DFT (PBEsol) gives zinc-blende Si0.5Ge0.5 (+3.6% biaxial strain in the (111) plane) (remark: without LO-TO splitting) a highest optical phonon frequency at Γ of 391 1/cm. In experiments on Si0.5Ge0.5 (diamond-type random alloy, Fd-3m), the highest zone-centre phonon is 490 cm⁻¹ (film, 300 K, Raman scattering).
WC gives Mg5OSe4 (Immm) (remark: doubtful: it includes the strain energy of another functional's geometry) a formation energy from the elements of -1.40 eV/atom.
DFT (PBEsol) gives Ga5P3As2 (Cm) a conduction-band effective mass of 0.08 m_0.
optB86b-vdW predicts that W6RuCo (Pm-3) has an average volume per atom of 14.9 A^3/atom.
OFR2 gives TiPdNiGa (F-43m) a formation energy from the elements of -0.57 eV/atom.
hybrid DFT (HSE06) gives Hf2ZrSnSe2S6 (Cm) a theoretical band-gap energy of 0.48 eV.
PET-OMat-S (machine-learned potential) gives ordered Cd0.125Hg0.5Zn0.375Te (R3m) a B0 of 36 GPa.
SCAN predicts that SrAuP (P-6m2) has a density of states within about 0.2 eV of the Fermi energy of 0.129 states/eV per atom.
GFN1-xTB (tight binding) predicts that GaAl2PAs2 (Immm) (remark: without LO-TO splitting) has a highest optical phonon frequency at Γ of 266 1/cm.
DFT (PBEsol) predicts that Lu3InS6 (R3) has a B0 of 80 GPa.
rVV10 predicts that NiO2F2 (P-1) (+2.4% uniaxial strain along [010], other dimensions held) (remark: without LO-TO splitting) has a highest optical phonon frequency at Γ of 1186 1/cm.
r2SCAN+D3(BJ) gives CdSnF6 (P312) a lowest optical-branch frequency at the BZ center (negative for an imaginary mode) of 79.54 1/cm, a mean electronic dielectric constant ε∞ of 2.258, a polarization-averaged long-wavelength refractive index of 1.503 and a birefringence n∥ − n⊥ relative to the optic axis of 0.026.
MS1 predicts that IrPtAl2 (Fm-3m) has a density of states within about 0.2 eV of the Fermi energy of 0.591 states/eV per atom and a ⟨vF⟩ of 5.143 10⁵ m/s.
vdW-DF-cx predicts that Sr2TeI2 (P-3m1) (+2% biaxial strain in the (0001) plane) has a lowest optical-branch frequency at the BZ center (negative for an imaginary mode) of 47.15 1/cm.
DFT (PBEsol) predicts that NaAlS2 (I-4m2) has an average volume per atom of 20.0 A^3/atom.
hybrid DFT (HSE06) gives La2Mn2O3S2 (I4/mmm) (remark: not the ground state) a net magnetization of 1.11 μB per atom.